Computed values

Crystal  Symmetry  Case  Theory  Result  measured
LiCoS2  P-3m1  -  PBE  net magnetic moment 0.00 μB/atom  -
CsSrBi  Pnma  -  r2SCAN+rVV10  bulk modulus 20 GPa  -
CoZnGe  Pnma  -  r2SCAN  bulk modulus 136 GPa  -
TlFe(CO3)2  R-3  -  r2SCANh  net magnetic moment 0.00 μB/atom  -
Cs2SnF6 (cesium hexafluorostannate)  P-3m1  -  r2SCAN+rVV10  shear modulus 15 GPa; Young's modulus 38 GPa  -
4H-BaSrMn2O6  -  -  r2SCAN+U  density 5.86 g/cm³; energy above competing phases 3 meV/atom  -
K2PtAs2  Cmcm  -  HSE06  computed least direct gap 0.96 eV  -
Li2OsO4  I4_1md  -  r2SCAN  net magnetic moment 0.00 μB/atom  -
W2B (ditungsten boride)  I4/mcm  -  PBE  density 16.86 g/cm³; energy above competing phases -15 meV/atom; cohesive energy 7.94 eV/atom; states at Fermi level 0.60 per eV per atom  density = 17.14 g/cm³ (γ, tetragonal)
Ca3PbH2  Cmcm  -  PBE  density 4.03 g/cm³; energy above competing phases -33 meV/atom; cohesive energy 2.80 eV/atom  -
Heusler Co2TaAl  -  -  r2SCAN  largest atomic moment 1.18 μB; magnetisation 0.45 T; size of the spin polarisation at Fermi level 100 %; lead of parallel spins over the best other order 131 meV per magnetic atom  ordered moment = 0.75 μB (for Co), saturation moment per atom = 0.375 μB (L2_1)
CoFe2SiO6  R3  -  r2SCAN+U  volume 9.4 Å³/atom  -
Ba3HgTa2O9  P-3m1  -  an optimally tuned hybrid with spin-orbit coupling  computed band gap 5.06 eV  -
BaCo2Ga2  I4/mmm  -  r2SCAN  volume 20.8 Å³/atom  -
LaZrGe  I4/mmm  -  r2SCAN  largest atomic moment 0.52 μB; magnetisation 0.24 T; size of the spin polarisation at Fermi level 16 %; lead of parallel spins over the best other order 20 meV per magnetic atom  -
Nd2PtIn  Fm-3m  -  r2SCAN  density 9.51 g/cm³; energy above competing phases 213 meV/atom; states at Fermi level 0.79 per eV per atom  -
K2PbO3 (potassium plumbate)  C2/m  -  HSE06  computed band gap 2.47 eV  -
Sr2AuP  R-3m  -  r2SCAN  density 5.32 g/cm³; energy above competing phases 65 meV/atom; cohesive energy 3.64 eV/atom  -
BaTiS3  P21  -  HSE06  computed band gap 0.72 eV  BaTiS3 (quasi-1D hexagonal, P63cm): band gap = 0.28 eV (optical absorption)
RbI2Cl  P4/mmm  -  HSE06  computed least direct gap 2.05 eV  -
GaCrV2O6  R3  -  r2SCAN+U  computed band gap 1.09 eV  -
LiNbI2Br4  P1  -  HSEsol  computed band gap 1.66 eV  -
CoSbO4  F222  -  r2SCAN+U  net magnetic moment 0.00 μB/atom  -
Cs2TcBr5  P4/mmm  -  HSE06  computed least direct gap 2.05 eV  -
MgZnTe2  I-42d  -  HSEsol  volume 30.4 Å³/atom  -
NaLiSiF6  P312  -  HSE06  formation energy -3.27 eV/atom  -
Cs4Sn2I7Br5  Pm  -  r2SCAN+rVV10  formation energy -1.23 eV/atom  -
CdAu2I4  I4_1/a  -  PBE  formation energy -0.29 eV/atom  -
Sn (tin)  I-42d  spin-unpolarized  r2SCAN  formation energy 0.15 eV/atom  Sn (grey, Fd-3m): formation enthalpy = -2.09 kJ/mol, or -0.0217 eV/atom (298 K, relative to white Sn)
Ba2TeSe3  P1  -  r2SCAN+rVV10  formation energy -1.56 eV/atom  -
Mn3Te4  Fd-3m  -  r2SCAN  density 5.64 g/cm³; cohesive energy 3.15 eV/atom; states at Fermi level 0.417 per eV per atom  -
CaH(NH2)  Pnma  -  r2SCAN  density 1.58 g/cm³; energy above competing phases 31 meV/atom; cohesive energy 3.42 eV/atom  -